| crystal | space group | case | method | remark | result | experimental value |
|---|---|---|---|---|---|---|
| Al4TiGeO10 | Amm2 | - | DD-RSH-CAM | - | calculated widest gap near the Fermi level 7.150 eV; calculated gap between filled and empty levels 7.150 eV | - |
| potassium silver antimonide (K3Ag3Sb2) | R-3m | neutral K interstitial (K_{i}), 32-site supercell | HSE06 | - | calculated widest gap near the Fermi level 1.609 eV; calculated gap between filled and empty levels 0.000 eV | - |
| BaTiAs2O8 | C2/m | neutral Ti-on-As antisite, 36-atom cell | HSE06 | - | calculated widest gap near the Fermi level 4.147 eV; calculated gap between filled and empty levels 0.189 eV; net spin moment of the cell 1 μB; largest spin moment on one atom 0.297 μB | - |
| InSbSeTe2 | - | neutral vacant Te site (Va_{Te}) (next to 3 In) in a sheet, 35-site supercell | PBEsol | - | calculated widest gap near the Fermi level 0.532 eV; calculated gap between filled and empty levels 0.084 eV | - |
| Sr2PAt | R-3m | Si replacing P (Si_{P}), 1/7 substitution | r²SCAN | - | calculated widest gap near the Fermi level 0.733 eV; calculated gap between filled and empty levels 0.545 eV | - |
| Ba2SiS4 | P21/m | Ga substituting for Si, 1 in 4 | PBEsol | - | calculated widest gap near the Fermi level 2.464 eV; calculated gap between filled and empty levels 0.000 eV | - |
| wolframite-type MgWO4 | P2/c | - | DD-r²SCANH | - | calculated widest gap near the Fermi level 5.867 eV; calculated gap between filled and empty levels 5.867 eV | band gap = 4.06 eV (wolframite, monoclinic) |
| Pt2SSe | P-4m2 | - | CAM-B3LYP | - | calculated widest gap near the Fermi level 4.058 eV; calculated gap between filled and empty levels 4.058 eV | - |
| ZnGePAs | I212121 | Se replacing P (Se_{P}), 1/8 substitution | r²SCAN | - | calculated widest gap near the Fermi level 0.700 eV; calculated gap between filled and empty levels 0.000 eV | - |
| lithium cadmium gallium sulfide (LiCd2GaS4) | I-42m | Bi replacing Cd (Bi_{Cd}), 1/8 substitution | r²SCAN | - | calculated widest gap near the Fermi level 2.063 eV; calculated gap between filled and empty levels 0.000 eV | - |
| Al3N2P | I-4m2 | - | r²SCAN | - | calculated widest gap near the Fermi level 0.483 eV; calculated gap between filled and empty levels 0.483 eV | - |
| Ge | P-3m1 | - | r²SCAN50 | doubtful: the run may have ended in a false, metastable or unconverged electronic or spin state | calculated widest gap near the Fermi level 0.499 eV; calculated gap between filled and empty levels 0.499 eV | - |